Computed values

At the DFT (r2SCAN) level, Co5NbO8 (space group R-3m) shows a net spin moment of 0.1 μ_B/atom.

At the DFT (r2SCAN) level, cesium molybdate (space group Fd-3m) shows an E_f of -2.2 eV per atom. Measurements on Cs2MoO4 (Pnma) find a formation enthalpy of -2.242 eV/atom (298.15 K, solution calorimetry).

At the DFT (r2SCAN) level, YThFe4Ge4 (space group P4/mmm) shows an E_f of -0.4 eV per atom.

According to r2SCAN with spin-orbit coupling, Ag3BiS3 (space group R3c) has a r2SCAN+SOC band gap of 0.68 eV.